niobium(V) bromide (NbBr<sub>5</sub>) (space group P-1)
functional: BLYP
remark: it relaxed far from the starting structure
V/N: 149 Å^3/atom
observed: volume = 30.28 Å³/atom (215 K, diffraction)

VAu<sub>2</sub> (space group Cmcm)
functional: r²SCAN+rVV10
V/N: 16 Å^3/atom
observed: volume = 15.93 Å³/atom (diffraction)

coloradoite (mercury(II) telluride)
functional: OFR2
V/N: 35 Å^3/atom
observed: volume = 33.50 Å³/atom (diffraction)

Pb<sub>7</sub>Bi<sub>4</sub>Se<sub>13</sub> (space group C2/m)
functional: PBE0
V/N: 30 Å^3/atom
observed: volume = 28.80 Å³/atom (300 K, diffraction)

monoclinic boron trisulfide (space group P2<sub>1</sub>/c)
functional: SCAN
V/N: 21 Å^3/atom
observed: volume = 20.04 Å³/atom (diffraction)

Mg10Si3O14(OH)4 (space group Pnn2)
functional: optB88-vdW
V/N: 9 Å^3/atom
observed: volume = 8.94 Å³/atom (diffraction)

dipotassium tetracyanozincate (K<sub>2</sub>Zn(CN)<sub>4</sub>) (space group Fd-3m)
functional: r²SCAN+D4
V/N: 22 Å^3/atom
observed: volume = 22.41 Å³/atom (diffraction)

cubic La2O3 (space group Ia-3)
functional: BEEF-vdW
V/N: 19 Å^3/atom
observed: volume = 18.62 Å³/atom (diffraction)

ilmenite nickel titanium trioxide
functional: r²SCAN0
V/N: 10 Å^3/atom
observed: volume = 10.08 Å³/atom (diffraction)

Bi<sub>2</sub>Ge<sub>3</sub>O<sub>9</sub> (space group P6<sub>3</sub>/m)
functional: BEEF-vdW
V/N: 16 Å^3/atom
observed: volume = 14.86 Å³/atom (diffraction)

lanthanum(III) phosphate (LaPO<sub>4</sub>) (space group P2<sub>1</sub>/c)
functional: PBEsol, at 300 K with vibrations, on the crystal relaxed again in that
V/N: 13 Å^3/atom
observed: volume = 12.74 Å³/atom (diffraction)

CeCo3B2 (cerium cobalt boride) (space group No. 191)
functional: r²SCAN+D4
V/N: 11 Å^3/atom
observed: volume = 11.23 Å³/atom (diffraction)